Experimentally, BaCaGa4O8 (Imm2) has a volume of 14.01 Å³/atom (293 K, diffraction). At the r2SCAN meta-GGA level, BaCaGa4O8 in Imm2 shows a volume of 14.0 Å³ per atom.